Experimentally, SbSI (Pnma) has a = 8.49, b = 4.16, c = 10.1 Å (diffraction, on the paper's own axes). With r²SCAN+D3(BJ), we obtain for paraelectric antimony sulfoiodide an a-axis lattice constant of 8.641 Å, a b of 4.081 Å and a c of 10.25 Å. Calculations on the (11-20) face of rhombohedral InAlO3 [R3c] (slab thickness = 10.3 Å) with SevenNet-0 (machine-learned potential) yield a γ_surf of 1.1 J m⁻². In experiments on bulk CuTe2Br (P21/c), the optical gap is 1.2 eV (single crystal, 298 K, spectral reflectance). With BLYP+D3(BJ), we obtain for the (010) surface of CuTe2Br [P21/c] (4.8 Å film) (remark: doubtful: the gap is so narrow that the bands may be crossed or inverted) a calculated Eg of 0.1 eV. With vdW-DF2, we obtain for tetragonal HfTi5Cr2N8 [I4/mmm] (remark: not the ground state) a magnetic moment of 0.3 μB per atom. Calculations on neutral silicon on the nitrogen site (SiN) (site 8 of 8) in monoclinic GeSi5N8 [Pm] (28-atom simulation cell) with r2SCAN yield an average outward breathing displacement of the defect's nearest neighbours of 0.263 Å and a largest displacement magnitude among host-lattice atoms of 0.462 Å. With r²SCAN+D3(BJ), we obtain for As substituting for S (next to 3 Pt) in SnPtS4 [P-3m1] (1 in 16) a substitution energy of 1.0 eV. Experimentally, KI (Fm-3m) has a formation enthalpy of -78.3 kcal/mol (NaCl type, 298 K). With PBEsol, we obtain for KI [Fm-3m] (remark: doubtful: it includes the strain energy of another functional's geometry) a formation energy per atom of -1.6 eV/atom. With PET-MAD-S 1.6 (machine-learned potential), we obtain for orthorhombic La3Pt3InGa2 [Amm2] a Hill-averaged shear modulus GH of 29.97 GPa, a Young's modulus (Voigt–Reuss–Hill average) of 79.91 GPa, a maximum phonon frequency at Γ (simulation cell) of 158.0 cm^-1, a mixing energy relative to LaPtIn and LaPtGa in the P-62m structure of -1.706 meV atom⁻¹, a Poisson's ratio (Hill) of 0.333 and a longitudinal sound speed in the polycrystalline material of 3.417 km s⁻¹. With SevenNet-l3i5 (machine-learned potential), we obtain for substitutional nitrogen on the oxygen site (NO) (site 1 of 3) in orthorhombic tantalum pentoxide (Ta2O5) [Cmmm] (1 out of 20) a substitution energy of 5.1 eV. With LDA, we obtain for the (110) face of tetragonal LaLuN2 [P4/mmm] (slab thickness = 5.0 Å) an ionization energy of 2.5 eV. Calculations on a nanosheet of 3R-niobium diselenide (1L) with PET-MAD-S 1.6 (machine-learned potential) (remark: doubtful: it includes the strain energy of another functional's geometry) yield a formation energy per atom of -1.0 eV/atom. Calculations on the (001) face of CrB-type vanadium monoboride (slab thickness = 8.9 Å) with r2SCAN yield a density of states N(E) averaged over approximately EF ± 0.2 eV of 0.405 states/eV per atom.